Br(I) in HgAgSI (space group P2₁2₁2₁) (substitution level 1/8) was studied in DFT (LDA), where its computed widest gap near the Fermi level equals 1.226 eV and its computed gap between filled and empty levels equals 1.226 eV. Within DFT (r2SCAN), Ru(Ir) in IrTaSi (space group F4̄3m) (substitution level 1/16) is found to have a computed widest gap near the Fermi level of 0.881 eV and a computed gap between filled and empty levels of 0.000 eV. Pd(Cu) (site 1 of 2) in enargite-type copper thiophosphate (substitution level 1/12) was studied in DFT (LDA) (remark: doubtful: the moment doesn't fit the electron count, so bands are partly filled on this k-mesh), where its computed widest gap near the Fermi level equals 0.926 eV and its computed gap between filled and empty levels equals 0.000 eV. W(Zn) in wurtzite zinc selenide (substitution level 1/18) was studied in hybrid DFT (HSE06) (remark: doubtful), where its computed widest gap near the Fermi level equals 0.626 eV. Experiment gives undoped ZnSe (wurtzite, P63mc) a band gap of 2.83 eV. Neutral V(O) in PbSrTeO₆ (space group P312) (periodic cell with 27 atoms) was studied in GW (G0W0 from PBEsol), where its computed widest gap near the Fermi level equals 3.124 eV and its computed gap between filled and empty levels equals 3.124 eV. Neutral V(Sn) (site 2 of 2) in Sn₃Zr₂Se₁₀ (space group C2/m) (periodic cell with 30 atoms) was studied in HSE06+D3(BJ) (remark: doubtful: the cell, or its vacuum, may be too small for this result), where its computed widest gap near the Fermi level equals 1.326 eV and its computed gap between filled and empty levels equals 1.326 eV. Sn substituting for In (site 1 of 2) in In2AlP3 (space group C2221) (1 in 8) was studied in DFT-PBEsol, where its computed widest gap near the Fermi level equals 0.870 eV and its computed gap between filled and empty levels equals 0.000 eV. ordered Sn₀.₃₁₂₅Ge₀.₃₇₅Si₀.₃₁₂₅ (space group P1) was studied in hybrid DFT (HSE06), where its computed widest gap near the Fermi level equals 0.371 eV and its computed gap between filled and empty levels equals 0.371 eV. AuAg₃S₂ (space group C2/c) was studied in DFT (LDA), where its computed widest gap near the Fermi level equals 0.559 eV and its computed gap between filled and empty levels equals 0.559 eV. Neutral V(Mn) in MnSe₂O₅ (space group C2/c) (periodic cell with 32 atoms) was studied in r²SCAN+rVV10 (remark: doubtful), where its computed widest gap near the Fermi level equals 1.043 eV. Cl substituting for O in Sr2OBr2 (space group Ibam) (1 in 6) was studied in r²SCAN+D3(BJ), where its computed widest gap near the Fermi level equals 3.950 eV and its computed gap between filled and empty levels equals 0.000 eV. Ce(Zr) in cubic barium zirconate (space group Pm3̄m) (substitution level 1/7) was studied in DFT (r2SCAN), where its computed widest gap near the Fermi level equals 2.670 eV and its computed gap between filled and empty levels equals 2.670 eV. When undoped BaZrO3 (Pm-3m) is measured, the band gap is 4.97 eV (powder, 295 K, diffuse reflectance). Within HISS, Cu(Si) (site 2 of 3) in HP2-silicon disulfide (space group P2₁/c) (substitution level 1/12) is found to have a computed widest gap near the Fermi level of 2.538 eV and a computed gap between filled and empty levels of 0.651 eV. Within hybrid DFT (HSE06), W substituting for Si (4-fold site) in BaSi4O9 (space group P-6c2) (1 in 8) is found to have a computed widest gap near the Fermi level of 2.669 eV, a computed gap between filled and empty levels of 2.515 eV and a net spin moment of the cell of 2 μB. Te substituting for Br in a sheet of LuOBr (25% Te) was studied in hybrid DFT (HSE06) (remark: doubtful), where its computed widest gap near the Fermi level equals 1.204 eV. Fe₂Ba₃O₅Br₂ (space group I2₁3) was studied in hybrid DFT (HSE06) (remark: not the ground state), where its computed widest gap near the Fermi level equals 3.368 eV, its computed gap between filled and empty levels equals 3.368 eV and its largest spin moment on one atom equals 4.118 μB.